First-principles data

Q: What does PBEsol give for Cl2 H1 K1 (C2/c, #15)?
A: The Hill shear modulus is 3.69 GPa, the VRH-averaged elastic modulus E is 9.88 GPa, the Voigt-Reuss-Hill Poisson ratio ν_VRH is 0.337, the polycrystalline longitudinal sound velocity is 2.928 km s⁻¹ and the polycrystalline transverse sound velocity is 1.454 km s⁻¹.

Q: What does PET-MAD-S 1.6 (machine-learned potential) give for Ca1 Mg1 S2 (P4/mmm, #123)?
A: The elastic constant C44 is 40.46 GPa, the Voigt-Reuss-Hill Poisson ratio ν_VRH is 0.221, the polycrystalline longitudinal sound velocity is 7.066 km s⁻¹, the polycrystalline transverse sound velocity is 4.230 km s⁻¹ and the elastic-constant Debye temperature TD is 508.4 K.

Task: estimate the vdW-DF-C09 result for Hg1 Pb1 S2 (Amm2, #38).
Answer: frequency of the lowest Γ-point optical mode (negative values denote imaginary frequencies) 19.15 1/cm

Q: What does SCAN+rVV10 give for Al1 C4 Nb6 Ru1 (P-6m2, #187)?
A: The mean density of states in a window of roughly ±0.4 eV centred on EF is 0.438 states/eV per atom.

Q: What does PBEsol give for gallium sesquisulfide (Ga2S3) (Cm, #8)?
A: The ΔHf is -0.69 eV atom⁻¹.
When Ga2S3 (Cc) is measured, the formation enthalpy is -122.8 kcal/mol (298 K).

Task: estimate the PBEsol result for Ga1 Hf1 Ta1 (Ima2, #46) (remark: without LO-TO splitting).
Answer: highest optical phonon frequency at Γ 273 1/cm

Task: estimate the optB88-vdW result for Hf1 S2 Se2 Sn1 (P3m1, #156) (remark: doubtful: it includes the strain energy of another functional's geometry).
Answer: ΔHf -1.00 eV atom⁻¹

Q: What does LDA give for cadmium(II) telluride (CdTe)?
A: The cell volume per atom is 32.6 A^3/atom.
Experiment gives CdTe (F-43m) a volume of 34.01 Å³/atom (diffraction).

Task: estimate the r²SCAN result for Al1 Fe4 Ge2 V1 (R-3m, #166).
Answer: ΔHf -0.07 eV atom⁻¹

Q: What does PET-OMAD-S (machine-learned potential) give for Al3 Mo3 Nb2 Ta1 Ti3 (Cmm2, #35)?
A: The B0 is 154 GPa.

Q: What does HISS+SOC give for S1 Se2 Te1 Ti2 (P3m1, #156)?
A: The calculated energy band gap is 0.00 eV.

Q: What does LDA give for rocksalt caesium fluoride ([001] axis strained uniaxially by +1.6%)?
A: The calculated energy band gap is 5.03 eV.
In the lab, unstrained CsF (Fm-3m) shows a band gap of 10.0 eV.

Q: What does PBEsol give for PrNiSi2 (Amm2)?
A: The cell volume per atom is 19.3 A^3/atom.

Task: estimate the PET-OMat-S (machine-learned potential) result for Bi2 Li2 Mg1 Zn1 (P-4m2, #115).
Answer: B0 31 GPa

Q: What does r²SCAN give for Hf1 Pd2 Si1 (P63/mmc, #194)?
A: The density is 10.72 g/cm^3, the mean nearest-neighbor separation is 2.597 Å, the cell length a is 4.196 Å, the c-axis lattice parameter is 8.521 Å and the mean distance d_avg of the 6 nearest atoms from the Si site is 2.531 Å.

Task: estimate the LDA result for CsHgBiBr3Cl3 (P1) (remark: doubtful).
Answer: hole conductivity effective mass (directional harmonic mean) 8.761 m_e

Task: estimate the PBEsol result for ordered Ga0.5Al0.5N (R3m, #160) ((0001) plane strained biaxially by +1%).
Answer: strain energy 3.026 meV atom⁻¹ and mean in-plane stress (negative in compression) 4.508 GPa

Q: What does r²SCAN give for Al1 In1 S6 Y2 (R3, #146)?
A: The ΔHf is -1.65 eV atom⁻¹.

Task: estimate the PBEsol result for K4AuICl2 (P2/m).
Answer: B0 15 GPa

Task: estimate the r²SCAN+D3(BJ)-ATM result for Rh1 S1 Sc1 (F-43m, #216).
Answer: calculated energy band gap 0.00 eV

Task: estimate the SCAN+rVV10 result for LaPtSi (Fdd2).
Answer: cell volume per atom 21.7 A^3/atom

Q: What does r²SCAN give for lead zirconium oxide (PbZrO3) (R-3, #148)?
A: The highest Γ-point phonon frequency of the simulation cell is 654.0 1/cm.

Q: What does SCAN give for rhombohedral perovskite potassium niobium oxide ([1-100] axis strained uniaxially by +1.5%)?
A: The calculated direct band gap is 3.332 eV.

Q: What does HSE06 give for Ag2 Pb1 S2 Se2 Sn1 (C2, #5)?
A: The calculated energy band gap is 1.86 eV.

Task: estimate the PBEsol result for Mg2Zn4S2TeSe3 (C2) (remark: without LO-TO splitting).
Answer: highest optical phonon frequency at Γ 337 1/cm

Task: estimate the r²SCAN result for Be2Cd3S3Se2 (R3m) (remark: doubtful).
Answer: mean electronic dielectric constant ε∞ 5.803 and isotropically averaged refractive index n(λ → ∞) 2.409

Q: What does PBEsol give for O8 Ti1 Zn6 (Fm-3m, #225)?
A: The hole conductivity effective mass (directional harmonic mean) is 0.857 m_e, the Hill shear modulus is 55.59 GPa, the VRH-averaged elastic modulus E is 149.4 GPa, the elastic constant C11 is 215.5 GPa and the elastic constant C12 is 132.1 GPa.

Task: estimate the PBEsol result for barium tin oxide (BaSnO3) (Imma, #74).
Answer: density 7.209 g/cm^3, mean nearest-neighbor separation 2.229 Å, cell length a 5.829 Å, lattice constant b 8.244 Å, c-axis lattice parameter 5.829 Å and mean Sn–neighbor distance (6 nearest neighbors) 2.061 Å
Experiment gives BaSnO3 (Pm-3m) a density of 7.24 g/cm³.

Task: estimate the PBEsol result for hexagonal close-packed strontium.
Answer: cell volume per atom 52.3 A^3/atom
Experiment gives Sr (Fm-3m) a volume of 56.32 Å³/atom (diffraction).

Q: What does PBEsol give for Cu1 Sb1 Sn2 (R3m, #160)?
A: The B0 is 63 GPa.

Q: What does OFR2 give for BaLaSn2O6 (Fm-3m) (remark: doubtful: the average over energy may be far from the value at the Fermi level itself, and can even change the other way)?
A: The mean density of states in a window of roughly ±0.2 eV centred on EF is 1.919 states/eV per atom.

Q: What does MS0 give for Al3 Au1 Cu1 Ni1 Y3 (P-6, #174)?
A: The cell volume per atom is 19.3 A^3/atom.